Simulation summary

In experiments on Ta3B4 (Immm), the density is 13.5 g/cm³ (D7b, orthorhombic). At the r2SCAN meta-GGA level, Ta3B4 (space group Immm, orthorhombic) shows a density of 13.49 g/cm³, an energy above the lowest-energy combination of other phases of 0 meV/atom, a cohesive energy (E_coh) of 7.77 eV per atom and a density of states at the Fermi energy of 0.24 per eV per atom.
According to r2SCAN meta-GGA, Lu3CuGeS7 (space group P63, hexagonal) has an enthalpy of formation of -1.58 eV per atom.
According to HSE06 hybrid DFT, HfGe7O16 (space group P2, monoclinic) has a density of 3.87 g/cm³ and an energy above the lowest-energy combination of other phases of 67 meV/atom.
Measurements on NbPd3 (I4/mmm) find a volume of 15.01 Å³/atom (diffraction). At the r2SCAN meta-GGA level, NbPd3 (space group P63/mmc, hexagonal) shows an atomic volume of 15.3 Å³/atom.
At the r2SCAN meta-GGA level, Li2BaGeS4 (space group I-42m) shows an atomic volume of 22.6 Å³/atom.
At the the study of doping limits (r2SCAN, against HSE06's band edges) level, Cu2GeS3 (copper germanium sulfide) (space group Cmc21, orthorhombic) shows an n-type pinning energy below the CBM of 0.03 eV.
According to r2SCAN meta-GGA, MgMn3Au2Te12 (space group P21, monoclinic) has a density of 6.92 g/cm³, an energy above the lowest-energy combination of other phases of 55 meV/atom, a cohesive energy (E_coh) of 2.82 eV per atom and a density of states at the Fermi energy of 0.29 per eV per atom.
In the lab, Cu3PSe4 (Pmn21) shows a volume of 20.45 Å³/atom (diffraction). At the HSE06 hybrid DFT level, enargite-type copper selenophosphate shows an atomic volume of 20.8 Å³/atom.
According to r2SCAN meta-GGA, SrB2O3F2 (space group P21/c, monoclinic) has an enthalpy of formation of -3.19 eV per atom.
At the HSE06 hybrid DFT level, Mg2ScTaO6 (space group R3, rhombohedral) shows a net magnetization of 0.00 μ_B/atom.
According to r2SCAN meta-GGA, Y2Si3O9 (space group P63/mcm, hexagonal) has an enthalpy of formation of -3.36 eV per atom.
At the r2SCAN meta-GGA level, BiIr2O6 (space group P-31m, trigonal) shows a B0 of 146 GPa.